Simulation summary

Task: estimate the HSE06 + SOC result for electron carriers in monoclinic BaAu₂GeSe₂S₂ (space group C2).
Answer: Seebeck coefficient at 900 K and a carrier concentration of 1e+18 cm⁻³ -583 uV/K, Seebeck coefficient at 900 K and a carrier concentration of 1e+19 cm⁻³ -386 uV/K, Seebeck coefficient at 900 K and a carrier concentration of 1e+20 cm⁻³ -200 uV/K and Seebeck coefficient at 900 K and a carrier concentration of 1e+21 cm⁻³ -78 uV/K

Task: estimate the r2SCAN+U and HSE06 result for trigonal LaCrWO₆ (space group P3̄1c).
Answer: total (electronic + ionic) dielectric constant 27.7

Q: What does r2SCAN give for rhombohedral LaCr₄Se₈ (space group R3̄m) (at a temperature of 600 K) (remark: metallic, and in good metals electrons carry most of the heat; the lattice part leaves out scattering by electrons, so may be too high)?
A: The phonon thermal conductivity (κph) is 1.3 W m⁻¹ K⁻¹, the monoisotopic lattice thermal conductivity is 1.3 W m⁻¹ K⁻¹, the lattice thermal conductivity including grain-boundary scattering (100 nm grains) is 1.1 W m⁻¹ K⁻¹, the lattice contribution to the thermal diffusivity is 0.79 mm²/s, the constant-volume heat capacity is 1.67 MJ/(m³ K) and the mode-heat-capacity-weighted average anharmonic linewidth as a percentage of frequency is 3.1.

Q: What does r2SCAN give for Na3BN2 (space group P21/c)?
A: The calculated band-gap energy is 2.20 eV.

Task: estimate the r2SCAN + SOC result for MgHg2Te3 (space group Cmc21) (remark: The undoped crystal's own electrons and holes change the coefficient by 10 μV/K or more up to 10¹⁸ per cm³ at 600 K and up to 10¹⁹ at 900 K, and the second set's often at heavier doping and lower temperature too. Those values, of which some even have their sign reversed, hang on the gap, and on giving electrons and holes the same relaxation time. r2SCAN usually makes a gap too narrow. HSE06 gives these bands a gap of 0.83 eV).
Answer: thermopower of the undoped material at 300 K assuming DOS-proportional scattering -890 uV/K, thermopower of the undoped material at 600 K assuming DOS-proportional scattering -440 uV/K and thermopower of the undoped material at 900 K assuming DOS-proportional scattering -288 uV/K

Q: What does r2SCAN give for wesselsite (strontium copper tetrasilicate)?
A: The net spin moment is 0.06 μB per atom.

Task: estimate the r2SCAN + SOC result for electrons in TlCuZrS3 (space group Cmcm) (remark: The undoped crystal's own electrons and holes change the coefficient by 10 μV/K or more up to 10¹⁹ per cm³ at 900 K, and the second set's often at heavier doping and lower temperature too. Those values hang on the gap, and on giving electrons and holes the same relaxation time. r2SCAN usually makes a gap too narrow. HSE06 gives these bands a gap of 1.54 eV).
Answer: Seebeck coefficient at 900 K and a carrier concentration of 1e+18 cm⁻³ -278 uV/K, Seebeck coefficient at 900 K and a carrier concentration of 1e+19 cm⁻³ -512 uV/K, Seebeck coefficient at 900 K and a carrier concentration of 1e+20 cm⁻³ -330 uV/K and Seebeck coefficient at 900 K and a carrier concentration of 1e+21 cm⁻³ -141 uV/K

Q: What does r2SCAN give for triclinic RbZnBP₂O₈ (space group P1̄)?
A: The cell volume per atom is 13.6 Å³ per atom.
As measured, it has a volume of 13.59 Å³/atom (diffraction).

Task: estimate the r2SCAN result for cubic CuGa₅O₈ (space group F4̄3m) (at a temperature of 300 K).
Answer: wavenumber below which modes carry 50% of the heat in a polycrystal with 100 nm grains 103 cm^-1 and wavenumber below which modes carry 90% of the heat in a polycrystal with 100 nm grains 355 cm^-1

Task: estimate the r2SCAN+rVV10 result for orthorhombic Sr₃P₄ (space group Fdd2).
Answer: centroid of the Sr-projected phonon DOS 118 cm^-1 and centroid of the P-projected phonon DOS 237 cm^-1

Task: estimate the HSE06 + SOC result for electron carriers in cubic Ba₃SiO₅ (tribarium silicate) (space group P4̄3m).
Answer: maximum power factor per unit relaxation time (PF/τ) at 300 K 2.6 ×10¹⁰ W/(m K² s), maximum power factor per unit relaxation time (PF/τ) at 600 K 6.8 ×10¹⁰ W/(m K² s) and maximum power factor per unit relaxation time (PF/τ) at 900 K 11 ×10¹⁰ W/(m K² s)

Q: What does r2SCAN+U give for orthorhombic Ca₂Fe₂O₅ (dicalcium ferrite) (space group Pnma) (at a temperature of 300 K)?
A: The frequency below which phonons contribute 50% of κL is 59 cm^-1 and the frequency below which phonons contribute 90% of κL is 246 cm^-1.

Task: estimate the r2SCAN and HSE06 result for tetragonal ZnCoON (space group P4/nmm).
Answer: total (electronic + ionic) dielectric constant 12.1

Q: What does r2SCAN+rVV10 give for GeAsSe (space group C2/m) (remark: without LO-TO splitting)?
A: The highest Γ-point phonon frequency is 313 cm^-1.

Task: estimate the r2SCAN result for A15 Cr₃Ir.
Answer: centroid of the Cr-projected phonon DOS 219 cm^-1 and centroid of the Ir-projected phonon DOS 125 cm^-1

Task: estimate the r2SCAN+U result for trigonal SrNiTeO₆ (space group P312) (at a temperature of 600 K).
Answer: cubic-to-harmonic force ratio in percent at classical thermal displacements 19, four-phonon share of heat-carrying phonon scattering in per cent 9 and 100 × κC/(κP + κC) 5

Q: What does r2SCAN give for monoclinic EuPS₃ (space group P2₁/c)?
A: The Eu root mean square displacement (1D RMSD) at 298 K is 0.116 Å, the P root mean square displacement (1D RMSD) at 298 K is 0.097 Å and the S root mean square displacement (1D RMSD) at 298 K is 0.115 Å.

Task: estimate the r2SCAN result for tetragonal Ca₄AsPO (space group I4mm).
Answer: powder SHG coefficient 1.03 pm/V, maximum SHG coefficient d for parallel pump and harmonic polarizations 1.97 pm/V and nonlinear optical Miller delta δM 0.006 pm/V

Q: What does r2SCAN give for NaInS2 (space group R-3m) (remark: without LO-TO splitting)?
A: The highest Γ-point phonon frequency is 292 cm^-1.
When NaInS2 (rhombohedral layered, R-3m) is measured, the highest zone-centre phonon is 293 cm⁻¹ (film, 300 K, Raman).

Task: estimate the r2SCAN+U result for monoclinic Ti₂VO₅ (space group C2/c).
Answer: average self-force constant of Ti 323 N/m, average self-force constant of V 231 N/m and average self-force constant of O 201 N/m

Task: estimate the r2SCAN result for trigonal Ba₃ZnNb₂O₉ (barium zinc niobate) (space group P3̄m1).
Answer: phonon free energy Fph(50 K) 55 meV atom⁻¹, phonon free energy Fph(100 K) 53 meV atom⁻¹, phonon free energy Fph(200 K) 40 meV atom⁻¹, phonon free energy Fph(298 K) 20 meV atom⁻¹, phonon free energy Fph(600 K) -82 meV atom⁻¹ and phonon free energy Fph(1000 K) -274 meV atom⁻¹

Q: What does r2SCAN + SOC give for electrons in CaIr2B2 (space group Fddd) (remark: The undoped crystal's own electrons and holes change the coefficient by 10 μV/K or more up to 10²¹ per cm³ at 300 K, up to 10²¹ at 600 K and up to 10²¹ at 900 K, and the second set's often at heavier doping and lower temperature too. Those values, of which some even have their sign reversed, hang on the overlap, and on giving electrons and holes the same relaxation time. r2SCAN can close a real gap. HSE06 gives these bands no gap)?
A: The Seebeck coefficient at 300 K and a carrier concentration of 1e+18 cm⁻³ is 11 uV/K, the Seebeck coefficient at 300 K and a carrier concentration of 1e+19 cm⁻³ is 11 uV/K, the Seebeck coefficient at 300 K and a carrier concentration of 1e+20 cm⁻³ is 10 uV/K and the Seebeck coefficient at 300 K and a carrier concentration of 1e+21 cm⁻³ is 8 uV/K.

Task: estimate the PBEsol + SOC result for hexagonal YIr₃B₂ (space group P6/mmm).
Answer: critical temperature Tc (Coulomb pseudopotential μ* = 0.10) 5.6 K and critical temperature Tc (Coulomb pseudopotential μ* = 0.16) 3.5 K

Q: What does PBEsol give for Zr2Fe3Ge (space group P63/mmc)?
A: The spin-resolved plasma frequency (majority channel) is 2.3 eV, the density of states at the Fermi energy in the majority spin channel is 0.25 per eV per atom, the EPC constant λ (majority spin) is 0.24, the transport e-ph coupling strength of majority-spin electrons is 0.24, the ωp for minority-spin electrons is 2.0 eV and the density of states at the Fermi energy in the minority spin channel is 0.25 per eV per atom.

Q: What does r2SCAN give for BaGeO3 (space group P212121)?
A: The electron-phonon contribution to the band gap temperature coefficient at 300 K (fixed lattice) is -1.44 meV/K, the electron-phonon zero-point renormalization of the band gap (fixed lattice) is -561 meV and the electron-phonon renormalization of the band gap at 300 K (fixed lattice) is -843 meV.

Task: estimate the r2SCAN+rVV10 and r2SCAN result for orthorhombic K₂PdSe₂ (space group Immm).
Answer: Frohlich constant for electrons 1.49, binding energy of the electron polaron 31 meV, polaronic electron mass 0.76 mₑ and mean LO phonon frequency ωLO 20 meV

Task: estimate the r2SCAN + SOC result for Ba3AlP3 (space group Cmce) (remark: The undoped crystal's own electrons and holes change the coefficient by 10 μV/K or more up to 10¹⁸ per cm³ at 900 K, and the second set's often at heavier doping and lower temperature too. Those values hang on the gap, and on giving electrons and holes the same relaxation time. r2SCAN usually makes a gap too narrow. HSE06 gives these bands a gap of 1.31 eV).
Answer: intrinsic carrier concentration at 600 K 1.3e+16 cm⁻³ and intrinsic carrier concentration at 900 K 5.6e+17 cm⁻³

Task: estimate the r2SCAN+U result for monoclinic Ag₂NiMnO₄ (space group P2/m) (remark: without LO-TO splitting).
Answer: highest Γ-point phonon frequency 639 cm^-1

Task: estimate the r2SCAN + SOC result for electron carriers in trigonal BiI₃ (bismuth triiodide) (space group P3̄1m).
Answer: Seebeck coefficient at 900 K and a carrier concentration of 1e+18 cm⁻³ -541 uV/K, Seebeck coefficient at 900 K and a carrier concentration of 1e+19 cm⁻³ -347 uV/K, Seebeck coefficient at 900 K and a carrier concentration of 1e+20 cm⁻³ -174 uV/K and Seebeck coefficient at 900 K and a carrier concentration of 1e+21 cm⁻³ -75 uV/K

Q: What does r2SCAN give for hexagonal Gd₃CuSnS₇ (space group P6₃) (at a temperature of 600 K)?
A: The cubic-to-harmonic force ratio in percent at classical thermal displacements is 26, the four-phonon share of heat-carrying phonon scattering in per cent is 13 and the 100 × κC/(κP + κC) is 31.

Task: estimate the r2SCAN result for trigonal Ca₄Ta₂O₉ (space group P3̄c1).
Answer: phonon cutoff frequency 776 cm^-1, average phonon wavenumber 345 cm^-1, TD derived from the average phonon frequency 663 K, largest phonon DOS gap 0 cm^-1, zero-point vibrational energy (ZPVE) 64.2 meV atom⁻¹ and mass-specific isochoric heat capacity at 298 K 0.437 J/g·K

Q: What does r2SCAN+rVV10 and HSE06 give for Rb2MnTe2 (space group Ibam)?
A: The electronic part of the relative permittivity (εel) is 4.14, the lattice contribution to the static dielectric constant is 2.66, the real part of the refractive index is 2.03, the optical anisotropy Δn is 0.178, the reflectance in the transparent region below the gap is 0.116 and the electronic contribution to the polarizability is 23.6 Å³ per formula unit.